Computed values

When Li6Cl2I3Br [#1] is calculated with r2SCAN meta-GGA, the volume per atom is 27.0 Å³ per atom. We ran DFT (PBEsol) on Zr3NbN4 [#25] and found that its volume per atom is 11.4 Å³ per atom. When Pt2Cl5F3 [#8] is calculated with HSE06 hybrid DFT, the volume per atom is 19.9 Å³ per atom. We ran GFN1-xTB (tight binding) on Ge3Si [#164] and found that its volume per atom is 23.7 Å³ per atom. When P2Se [#11] is calculated with rVV10, the volume per atom is 22.5 Å³ per atom. We ran N12 on HfTiTa8Mo2 [P-1] and found that its volume per atom is 17.4 Å³ per atom. We ran PET-OMat-S (machine-learned potential) on Y6Zn3AlGa2 [Immm] (+3.6% uniaxial strain along [001]) and found that its volume per atom is 23.4 Å³ per atom. As measured, HfV2 (Fd-3m) has a volume of 16.80 Å³/atom (diffraction). We ran SevenNet-l3i5 (machine-learned potential) on HfV2 [#139] and found that its volume per atom is 16.4 Å³ per atom. When Sn3S5Te [P3m1] is calculated with optB88-vdW, the volume per atom is 25.3 Å³ per atom. When SrHg2Si2 [#139] is calculated with PET-OMAD-S (machine-learned potential), the volume per atom is 22.5 Å³ per atom. When Sc4InN5 [#71] is calculated with DFT (PBEsol), the volume per atom is 11.4 Å³ per atom. We ran r2SCAN meta-GGA on K3F2Br [Immm] (+3% uniaxial strain along [100]) and found that its volume per atom is 25.6 Å³ per atom. We ran PET-OMat-S (machine-learned potential) on SrScTe3 [#12] and found that its volume per atom is 37.6 Å³ per atom. In experiments on Fe3Ga (Pm-3m) at ambient pressure, the volume is 12.67 Å³/atom (diffraction). We ran DFT (PBEsol) on D03 Fe3Ga [#225] (at 6 GPa) and found that its volume per atom is 11.2 Å³ per atom. We ran WC on BaLaPd6Au4 [#71] and found that its volume per atom is 19.5 Å³ per atom. When Zr3S4Te2 [P3m1] is calculated with HSE06+D3(BJ), the volume per atom is 23.5 Å³ per atom. We ran r2SCAN meta-GGA on LiIn2SbTe2 [#119] (-1.5% biaxial strain in the (110) plane) and found that its volume per atom is 33.4 Å³ per atom. We ran DFT (PBEsol) on Zr2CN [Pmma] and found that its volume per atom is 12.2 Å³ per atom. When Mg2Cd3Se5 [#119] is calculated with PET-OMat-S+D3(BJ) (machine-learned potential), the volume per atom is 27.5 Å³ per atom. We ran CHGNet 0.3.0 (machine-learned potential) on YGaCO [#166] (-3% uniaxial strain along [1-100]) and found that its volume per atom is 13.9 Å³ per atom. We ran optB88-vdW on CsClF6 [#148] and found that its volume per atom is 16.7 Å³ per atom. When Nb2Ni3Co [#166] (at 5 GPa) is calculated with r2SCAN meta-GGA, the volume per atom is 12.4 Å³ per atom. We ran SevenNet-0 (machine-learned potential) on MnCuAl [#129] and found that its volume per atom is 11.9 Å³ per atom. When TaNb5AsBi5 [#44] is calculated with MACE-MPA-0 (machine-learned potential), the volume per atom is 22.1 Å³ per atom.